TiV<sub>3</sub>In<sub>2</sub>Si<sub>2</sub> (P3m1) / PBEsol / volume: 16.7 Å³ per atom
NbRh<sub>2</sub> (Fd-3m) / r2SCAN / Poisson's ratio (Hill average): 0.321 / longitudinal speed of sound in a polycrystal: 6.056 km/s / transverse speed of sound in a polycrystal: 3.112 km/s / elastic Debye temperature: 416.8 K
Nb8Ni3Au (C2/m) / HISS+SOC / volume: 15.7 Å³ per atom
Lu2Cu2SrPbSe6 (Amm2) / AM05 / volume: 22.9 Å³ per atom
LaYAl<sub>2</sub>O<sub>6</sub> (Imm2), ε_[100] = -1.6%, uniaxial / PBEsol / calculated band gap: 4.10 eV
HgCd<sub>5</sub>S<sub>4</sub>Te<sub>2</sub> (P3m1) / r2SCAN / energy of formation: -0.60 eV per atom
TiSiC<sub>2</sub> (Pmm2) / PBEsol / energy of formation: 0.26 eV per atom
CuNbO<sub>3</sub> (P2<sub>1</sub>/c), (001)-plane biaxial strain: +2%, cell clamped out of plane / HSE06 / calculated smallest direct gap: 2.058 eV / median energy of the optical transitions: 6.059 eV [measured: unstrained CuNbO3 (C2/m): smallest direct gap 2.09 eV (powder, diffuse reflectance)]
MnNi<sub>5</sub>Zn<sub>6</sub> (Immm) / PBEsol / energy of formation: -0.20 eV per atom
SrFeCr<sub>2</sub>O<sub>8</sub> (P-3m1), ε_[11-20] = +2%, uniaxial / HSE12s / net moment: 0.33 μB per atom
C10H10Cl2CdN6O2 (P-1), at 2 GPa / r2SCAN+D3(BJ) (remark: without LO-TO splitting) / top optical phonon: 3548 cm⁻¹
Zr<sub>10</sub>CrW (P-1), (001)-plane biaxial strain: +1.6%, cell clamped out of plane / HISS / density of states within about 0.4 eV of the Fermi level: 0.916 states/eV per atom
Ti<sub>8</sub>Si<sub>2</sub>C<sub>3</sub>N (Cm), strained +4.5% in shear between [001] and [010] / r2SCAN / density of states within about 0.4 eV of the Fermi level: 0.443 states/eV per atom / energy relative to the unstrained cell: 12.09 meV/atom / shear stress: 6.880 GPa
MoCd<sub>6</sub> (Fm-3m) / PET-OMat-S (machine-learned potential) / shear modulus (Hill average): 39.52 GPa / Young's modulus (Hill average): 100.3 GPa / elastic constant C11: 111.9 GPa / elastic constant C12: 52.50 GPa / elastic constant C44: 47.84 GPa / Poisson's ratio (Hill average): 0.269
C4H9N5 (C2/c), -1.5% biaxial strain in the (001) plane / B3PW91 / calculated band gap: 7.27 eV
L11 PtCu (R-3m) / LDA / elastic constant C13: 156.8 GPa / elastic constant C33: 389.9 GPa / elastic constant C44: 64.46 GPa / Poisson's ratio (Hill average): 0.333 / longitudinal speed of sound in a polycrystal: 4.813 km/s / transverse speed of sound in a polycrystal: 2.410 km/s
K<sub>2</sub>S<sub>3</sub> (Cmc2<sub>1</sub>), ε_[100] = +1.6%, uniaxial / HSE06 / calculated smallest direct gap: 2.310 eV
Ti2AuAg (Pmm2) / AM05 / net moment: 0.37 μB per atom
Co2NiAl (P4/mmm) / PBEsol / density of states within about 0.2 eV of the Fermi level: 1.220 states/eV per atom / mean Fermi velocity: 1.839 10⁵ m/s / spin polarisation near the Fermi level: -73.17 % / largest spin moment on one atom: 1.333 μB
Ti<sub>4</sub>CrS<sub>4</sub> (I4/m) / r2SCAN / density: 4.364 g/cm³ / mean distance to the nearest neighbour: 2.463 Å / lattice constant a: 9.179 Å / lattice constant c: 3.357 Å / mean distance from the Ti site to its 7 nearest neighbours: 2.526 Å
Ta<sub>4</sub>AuC<sub>2</sub>P (P-6m2) / PBEsol / energy of formation: -0.67 eV per atom
GdAgOSe (P4/nmm) / SevenNet-0 (machine-learned potential) / elastic constant C44: 23.51 GPa / Poisson's ratio (Hill average): 0.323 / longitudinal speed of sound in a polycrystal: 3.891 km/s / transverse speed of sound in a polycrystal: 1.992 km/s / elastic Debye temperature: 249.5 K
BaPb<sub>2</sub>Nb<sub>2</sub>O<sub>8</sub> (R3m) / HSEsol / calculated band gap: 4.81 eV
PdAu<sub>2</sub>CuIn<sub>2</sub> (P3m1) / LDA / density of states within about 0.2 eV of the Fermi level: 0.259 states/eV per atom